Calculated properties

Task: estimate the vdW-DF3-opt2 result for Sr2Co2O5 [Ima2].
Answer: average volume per atom 13 Å3/atom
In experiments on it, the volume is 13.36 Å³/atom (diffraction).

Task: estimate the HSE06+D3 result for MAX-phase V2GeC (remark: without LO-TO splitting).
Answer: top zone-centre optical mode 711 1/cm

Q: What does optB86b-vdW give for cubic BAs?
A: The theoretical minimum direct energy gap is 3.27 eV.
When it is measured, the smallest direct gap is 4.12 eV (zinc blende, 300 K, spectroscopic ellipsometry).

Task: estimate the rVV10 result for Mo5Ge3 [P63/mcm].
Answer: local spin moment on Mo 0.00 μ_B